When NaMgF3 (space group Pnma) is calculated with PBE, the theoretical minimum direct band gap is 7.039 eV. We ran r²SCAN on S1 Se1 Zn2 (space group Cm) and found that its theoretical minimum direct band gap is 2.283 eV. We ran TPSS on C2 Li4 N3 P1 (space group Amm2) and found that its theoretical minimum direct band gap is 2.567 eV. When Mg1 O4 Zn3 (space group Amm2) (uniaxial strain ε = +0.75% along [001]) is calculated with HSE06@PBE, the theoretical minimum direct band gap is 2.980 eV. When Mg0.25Zn0.75O (alloy, wurtzite, P63mc) is measured, the band gap is 3.8 eV (film, 300 K, optical absorption). When MgH2 (space group Pnma) is calculated with r²SCAN, the theoretical minimum direct band gap is 4.116 eV. We ran PBE+D3(BJ) on As1 Mg6 P3 (space group R-3m) and found that its theoretical minimum direct band gap is 0.792 eV. When Janus SnSSe (space group P3m1) is calculated with optB88-vdW, the theoretical minimum direct band gap is 1.126 eV. We ran SCAN on O6 Pb2 Sc1 Ta1 (space group Pmm2) (remark: doubtful: the cell isn't fully relaxed) and found that its theoretical minimum direct band gap is 3.111 eV.